Computed values

Q: What does vdW-DF-cx give for tetragonal Ni2B (I4/mcm)?
A: The volume is 8.6 Å³/atom.
Experimentally, it has a volume of 8.82 Å³/atom (diffraction).

Task: estimate the vdW-DF-cx result for monoclinic NbSe3 (P21/m).
Answer: volume 21.2 Å³/atom
In experiments on it, the volume is 21.24 Å³/atom (diffraction).

Task: estimate the MS2 result for orthorhombic OsSb2 (Pnnm).
Answer: volume 21.3 Å³/atom
In the lab, OsSb2 (Pnnm) shows a volume of 20.95 Å³/atom (diffraction).

Task: estimate the optB86b-vdW result for Hf2InC MAX phase (P63/mmc).
Answer: volume 17.5 Å³/atom